Simulation summary

Formula, Symmetry, Case, Method, Result, lab value
Hf3SiO, Cmcm, at 3 GPa, DFT-r2SCAN, length of lattice vector a 3.412 angstrom; length of lattice vector b 10.88 angstrom; unit cell dimension c 8.320 angstrom; ρ_calc 12.46 g/cm³; mean nearest-neighbor separation 2.332 angstrom; smallest first-neighbour distance of silicon 2.640 angstrom, -
SnMn₃, "P6₃/mmc, no. 194", under an applied pressure of 6 GPa, DFT-PBEsol, length of lattice vector a 5.307 angstrom; unit cell dimension c 4.207 angstrom; ρ_calc 9.178 g/cm³; mean nearest-neighbor separation 2.477 angstrom; smallest first-neighbour distance of tin 2.657 angstrom; first-shell Sn bond distance (max.) 2.685 angstrom, -
TlU₂Se₆, "Immm, no. 71", -, DFT-PBEsol, length of lattice vector a 3.904 angstrom; length of lattice vector b 5.485 angstrom; unit cell dimension c 21.42 angstrom; ρ_calc 8.357 g/cm³; mean nearest-neighbor separation 2.834 angstrom; smallest first-neighbour distance of uranium 2.835 angstrom, "a = 4.039, b = 5.552, c = 21.646 Å (100 K, diffraction, on the paper's own axes)"
A15 SnV₃, -, [111] axis strained uniaxially by -1.2%, DFT-r2SCAN, length of lattice vector a 4.934 angstrom; ρ_calc 7.510 g/cm³; mean nearest-neighbor separation 2.540 angstrom; smallest first-neighbour distance of vanadium 2.467 angstrom; first-shell V bond distance (max.) 3.078 angstrom; avg. transverse strain εT 0.554 %, "unstrained SnV3 (Pm-3n): a = 4.99 Å (polycrystal, powder X-ray diffraction)"
AuPdTi, "I4mm, no. 107", -, DFT-r2SCAN, length of lattice vector a 3.357 angstrom; unit cell dimension c 8.522 angstrom; ρ_calc 12.15 g/cm³; mean nearest-neighbor separation 2.723 angstrom; smallest first-neighbour distance of palladium 2.713 angstrom; first-shell Pd bond distance (max.) 2.947 angstrom, -
andalusite (Al₂SiO₅), -, under an applied pressure of 8 GPa, DFT-r2SCAN, length of lattice vector a 7.622 angstrom; length of lattice vector b 7.781 angstrom; unit cell dimension c 5.501 angstrom; ρ_calc 3.299 g/cm³; mean nearest-neighbor separation 1.686 angstrom; smallest first-neighbour distance of aluminum 1.791 angstrom, "Al2SiO5 (Pnnm): a = 7.798, b = 7.903, c = 5.557 Å (298 K, diffraction, on the paper's own axes); Al2SiO5 (andalusite, Pnnm) at ambient pressure: density 3.145 g/cm³ (natural chiastolite, crystal density)"
Si3Nb2C2N3, R3m, at 16 GPa, DFT-r2SCAN, length of lattice vector a 2.786 angstrom; unit cell dimension c 38.55 angstrom; ρ_calc 6.462 g/cm³; mean nearest-neighbor separation 1.975 angstrom; mean Nb-site bond distance (CN = 6) 2.277 angstrom, -
Hf₃C₂Sb, "P6₃/mmc, no. 194", biaxially strained by -0.75% in the (0001) plane, DFT-r2SCAN, length of lattice vector a 3.336 angstrom; unit cell dimension c 19.23 angstrom; ρ_calc 12.21 g/cm³; mean nearest-neighbor separation 2.387 angstrom; smallest first-neighbour distance of hafnium 2.241 angstrom; first-shell Hf bond distance (max.) 2.363 angstrom, -
Ta5MoSi8, Amm2, -, DFT-r2SCAN, length of lattice vector a 4.656 angstrom; length of lattice vector b 4.655 angstrom; unit cell dimension c 19.23 angstrom; ρ_calc 9.763 g/cm³; mean nearest-neighbor separation 2.673 angstrom, -
YCo2Si2, I4/mmm, at 10 GPa, DFT-r2SCAN, length of lattice vector a 3.786 angstrom; unit cell dimension c 9.518 angstrom; ρ_calc 6.402 g/cm³; mean nearest-neighbor separation 2.365 angstrom; smallest first-neighbour distance of yttrium 2.941 angstrom; first-shell Y bond distance (max.) 3.041 angstrom, "YCo2Si2 (I4/mmm) at ambient pressure: a = 3.888, c = 9.734 Å (powder, X-ray diffraction)"
Ni₃Pt₅, "P4/mmm, no. 123", nonmagnetic calculation, DFT-PBEsol, length of lattice vector a 2.713 angstrom; unit cell dimension c 14.46 angstrom; ρ_calc 17.97 g/cm³; mean nearest-neighbor separation 2.584 angstrom, -
Ti₂NbZr₃Ge₄, "Amm2, no. 38", biaxially strained by +1.6% in the (100) plane, DFT-r2SCAN, length of lattice vector a 3.676 angstrom; length of lattice vector b 9.989 angstrom; unit cell dimension c 9.920 angstrom; ρ_calc 6.864 g/cm³; mean nearest-neighbor separation 2.672 angstrom; smallest first-neighbour distance of niobium 2.656 angstrom, -
IrSi, P21/c, -1.2% biaxial strain in the (001) plane, DFT-r2SCAN, length of lattice vector a 4.549 angstrom; length of lattice vector b 4.482 angstrom; unit cell dimension c 5.811 angstrom; ρ_calc 13.39 g/cm³; mean nearest-neighbor separation 2.392 angstrom; smallest first-neighbour distance of iridium 2.392 angstrom, unstrained IrSi (Pnma): density 13.1 g/cm³
CoFe₃N₄, "P-43m, no. 215", -, DFT-r2SCAN, length of lattice vector a 4.209 angstrom; ρ_calc 6.292 g/cm³; mean nearest-neighbor separation 1.818 angstrom; smallest first-neighbour distance of iron 1.814 angstrom; first-shell Fe bond distance (max.) 1.814 angstrom, -
Zr3TaC2, P-3m1, -, DFT-r2SCAN, length of lattice vector a 6.533 angstrom; unit cell dimension c 5.306 angstrom; ρ_calc 8.105 g/cm³; mean nearest-neighbor separation 2.252 angstrom, -
AlIn₂AsSb₂, "F222, no. 22", [001] axis strained uniaxially by +2%, DFT-r2SCAN, length of lattice vector a 3.104 angstrom; length of lattice vector b 7.863 angstrom; unit cell dimension c 24.49 angstrom; ρ_calc 6.390 g/cm³; mean nearest-neighbor separation 2.830 angstrom; smallest first-neighbour distance of indium 2.854 angstrom, -